Computed values

PBEsol run on (111)-oriented bcc Fe surface (space group Im3̄m, #229), slab thickness = 4.0 Å finished: spin polarisation near the Fermi level = -8.41 %, largest single-site spin moment (m_max) = 2.783 μ_B
PBEsol run on SnSiO₄ (space group Cmmm, #65), V(Si) (q = 0), 24-atom simulation cell, +1.5% equibiaxial strain parallel to (001), a {001} plane of the underlying tetragonal lattice finished: largest single-site spin moment (m_max) = 0.492 μ_B
PBEsol run on TaNbC2 (space group C2/m) finished: E_form = -0.7 eV per atom
HSE06@PBE run on (100)-oriented ZnCd₂S₂Se surface (space group Imm2, #44), slab thickness = 6.1 Å finished: electron affinity χ = 3.7 eV
LDA run on RhAl, (110) film, about 8 Å thick finished: electronic DOS in a window of about ±0.2 eV centered on the Fermi energy = 0.403 states/eV per atom
PBE run on (010)-oriented HfTi₂CN₂ surface (space group Imm2, #44), slab thickness = 6.5 Å (remark: doubtful: it includes the strain energy of another functional's geometry) finished: surface energy per unit area = 1.5 J/m²
r²SCAN run on WC-type NbN (space group P-6m2), (11-20) surface, 10.2 Å film finished: workfunction = 4.1 eV [experiment: NbN (phase not stated): work function = 3.92 eV]
vdW-DF-cx run on FeS (space group P4/nmm), neutral S vacancy, 32-atom cell finished: electronic DOS in a window of about ±0.4 eV centered on the Fermi energy = 0.649 states/eV per atom, spin polarisation near the Fermi level = -14.21 %, net spin magnetisation per cell = 4.593 μ_B, largest single-site spin moment (m_max) = 1.539 μ_B
PET-OMat-S+D3(BJ) (machine-learned potential) run on ZnCd₂Cl₆ (space group C2/m, #12) finished: cell volume per atom = 24 Å³/atom
LDA run on AlInTe₃ (space group Cm, #8), two-dimensional (2D) nanosheet, layer count 2 finished: workfunction = 5.3 eV
RPBE run on SnNbBa₂O₆ (space group P4/mmm, #123) (remark: doubtful) finished: electronic DOS in a window of about ±0.4 eV centered on the Fermi energy = 0.198 states/eV per atom
vdW-DF-C09 run on GaInLi₃ (space group R3m, #160), V(Li) (q = 0) (next to 3 Ga, 4 In and 7 Li), 35-atom cell, μ_i = μ_i(pure element) (remark: doubtful: it includes the strain energy of another functional's geometry) finished: formation energy E_f = 0.9 eV
r²SCAN run on (100)-oriented Pb₂SSe surface (space group P4/nmm, #129), slab thickness = 4.3 Å finished: electron affinity χ = 3.1 eV
PBE run on Al₂PtIr (space group P4/mmm, #123), V(Al) (q = 0), calculated in a cell of 32 atoms finished: electronic DOS in a window of about ±0.4 eV centered on the Fermi energy = 0.231 states/eV per atom
LDA run on rhombohedral InSe, two-dimensional (2D) nanosheet, layer count 3 (remark: doubtful) finished: ionization potential = 5.5 eV
PBEsol run on NiAs-type NiS, Cu(Ni), with 16.7% copper finished: unit cell dimension a = 3.437 Å, unit-cell parameter c = 5.085 Å, mean dopant–neighbour distance over the 8 closest atoms = 2.441 Å, relative change in volume per atom = 1.989 %
r²SCAN run on InSc₃N₄ (space group Pm3̄m, #221) finished: bulk modulus = 206 GPa
PBEsol run on Cd₃ZnK₄O₆ (space group P1, #1) finished: average distance from Zn to its 4 nearest neighbors = 1.989 Å
PBEsol run on GaAlSr₂Si₂H₂ (space group Pm, #6) finished: cell volume per atom = 18 Å³/atom
PET-OMAD-S+D3(BJ) (machine-learned potential) run on TiSnS4 (space group Imma), In substituting for Sn, 1 in 6 finished: ΔE_sub = 0.5 eV
r²SCAN run on (100)-oriented Al₂CuCoRu₂ surface (space group Cmmm, #65), slab thickness = 8.2 Å finished: electronic DOS in a window of about ±0.2 eV centered on the Fermi energy = 0.814 states/eV per atom, spin polarisation near the Fermi level = -44.80 %, largest single-site spin moment (m_max) = 1.824 μ_B
rVV10 run on GeSi3O8 (space group Cmmm), F substituting for O (site 1 of 3), 1 in 16 (remark: doubtful: it includes the strain energy of another functional's geometry) finished: ΔE_sub = 2.2 eV
PET-OMat-S (machine-learned potential) run on Fe₈NiCo₃ (space group Pm3̄m, #221), As(Fe), sublattice concentration 1/16 finished: ΔE_sub = -1.4 eV
rev-vdW-DF2 run on SnGeSeTe (space group P2₁/m, #11), two-dimensional (2D) nanosheet, number of layers: 1 (remark: doubtful) finished: electron affinity χ = 3.5 eV
PBEsol run on (110)-oriented L10 PtCo surface (space group P4/mmm, #123), slab thickness = 11.4 Å finished: total magnetic moment per atom = 1.2 μB/atom
PBEsol run on SnCu₃ (space group P6₃/mmc, #194) finished: E_form = 0.0 eV per atom [experiment: SnCu3 (ε): formation enthalpy = -33 kJ/mol (298 K)]
LDA run on 1T-SnSe₂, two-dimensional (2D) nanosheet, number of layers: 1 finished: average electron effective mass = 0.29 m_0
PBE run on TaHfN₂ (space group P6̄, #174) finished: electronic DOS in a window of about ±0.4 eV centered on the Fermi energy = 0.366 states/eV per atom
PBEsol run on orthorhombic MgGeN₂ (space group Pna2₁, #33), C(N) (site 1 of 2), sublattice concentration 1/16 finished: net spin magnetisation per cell = 1 μ_B, largest single-site spin moment (m_max) = 0.377 μ_B
EAM (force field) run on (100)-oriented WTa₂ surface (space group Fmmm, #69), slab thickness = 6.4 Å finished: surface energy per unit area = 2.5 J/m²
PBEsol run on (112̄0)-oriented SnHgN₂ surface (space group R3m, #160), slab thickness = 7.1 Å finished: ionization potential = 5.3 eV
r2SCAN0 run on (100)-oriented TiZrO₄ surface (space group Pmma, #51), slab thickness = 3.9 Å finished: calculated VBM–CBM gap = 5.7 eV [experiment: bulk TiZrO4 (alloy, Pbcn): band gap = 3.65 eV (diffuse reflectance at room temperature)]